DFT results

SbAlSeTe2, 2D sheet
functional: HSE06
remark: doubtful
ionization potential: 4.71 eV

monoclinic Cr3Ag4CuO8 (space group P2, monoclinic)
functional: PBE+U
lattice constant a: 5.285 Å
lattice constant b: 5.963 Å
lattice constant c: 6.360 Å
β of the conventional cell: 110.3 °

hexagonal ZnS (space group P63mc, hexagonal), (0001) plane strained biaxially by +1.6%
functional: PBEsol
volume: 19.6 Å³ per atom
lab value: unstrained ZnS (16-layer polytype, P63mc): volume 19.78 Å³/atom (diffraction)

orthorhombic Sr2HfTiO6 (space group Amm2, orthorhombic), +1.5% biaxial strain in (001), no Poisson relaxation
functional: r2SCAN
remark: doubtful
hole mass (harmonic mean over directions): 1.384 m_e
energy relative to the unstrained cell: 6.789 meV/atom

hexagonal La4MnOS6 (space group P63mc, hexagonal)
functional: PET-OMat-S (machine-learned potential)
remark: not the ground state
volume: 22.4 Å³ per atom
lab value: volume 22.12 Å³/atom (diffraction)

monoclinic YAlO3 (space group Cm, monoclinic)
functional: MACE-MPA-0 (machine-learned potential)
lowest optical phonon at the zone centre (negative if imaginary): 78.13 cm⁻¹

ScAlN2 (space group P4/mmm), -1% biaxial strain in the (001) plane
functional: PET-MAD-S 1.6 (machine-learned potential)
energy relative to the unstrained cell: 3.016 meV/atom
mean in-plane stress, positive in tension: -4.989 GPa

cubic SnTe2 (space group Fd-3m, cubic)
functional: PBE
density of states within about 0.4 eV of the Fermi level: 0.639 states/eV per atom

In4TeSe2S (space group P3m1)
functional: r2SCAN+D3(BJ)
mean electron mass: 0.12 electron masses

monoclinic RuV2NbO8 (space group C2/m, monoclinic)
functional: PBE
energy of formation: -2.14 eV per atom

cubic Te (space group Pm-3m, cubic)
functional: PBE
density of states within about 0.2 eV of the Fermi level: 0.584 states/eV per atom
mean Fermi velocity: 15.46 10⁵ m/s

tetragonal TiHfCN (space group P4/mmm, tetragonal), (001) plane strained biaxially by -1%
functional: PET-OMat-S (machine-learned potential)
remark: without LO-TO splitting
top optical phonon: 632 cm⁻¹